Simulation summary

[LDA] PbCd₂SeTe₂ [Cm, No. 8], neutral Te vacancy (VTe) (site 4 of 4), 36-atom cell, from the pure elements: formation enthalpy = 1.87 eV
[PBE+D3(BJ)] SnO₂ (tin oxide) [P3̄m1, No. 164], two-dimensional crystal, 2 layers: average nearest-neighbor distance = 2.120 Å, thickness excluding van der Waals radii = 6.651 Å, avg. interlayer spacing = 4.619 Å
[WC] CoBr₂ (cobalt bromide), two-dimensional crystal: magnetization M = 1.00 Bohr magnetons per atom
[GGA-PBEsol] Ta2NbN3 [P-62m], Bi substituting for Nb, 1 in 6: N(E) within ~0.4 eV of E_F = 0.141 states/eV per atom
[PBEsol+D3] Cd₆Se₅Te [P3m1, No. 156], neutral Se vacancy (VSe) (site 2 of 5), 36-atom cell, from the pure elements (remark: doubtful: it includes the strain energy of another functional's geometry): formation enthalpy = 3.12 eV
[PET-OMAD-S (machine-learned potential)] ordered Mg₀.₂₅Zn₀.₇₅S [P3m1, No. 156], neutral S vacancy (VS) (site 3 of 4), under +1% of biaxial strain in the (0001) plane, 32-atom cell, from the pure elements: formation enthalpy = 3.84 eV
[LDA] Ni-Sn compound Ni₃Sn₄ [C2/m, No. 12]: volume per atom = 17.0 Å³ per atom [measured: volume 17.86 Å³/atom (diffraction)]
[GGA-PBEsol] rock-salt CdS(110) surface [Fm3̄m, No. 225], 5.7 Å film: average nearest-neighbor distance = 2.646 Å, film thickness (nucleus to nucleus) = 3.767 Å, shortest interatomic distance = 2.613 Å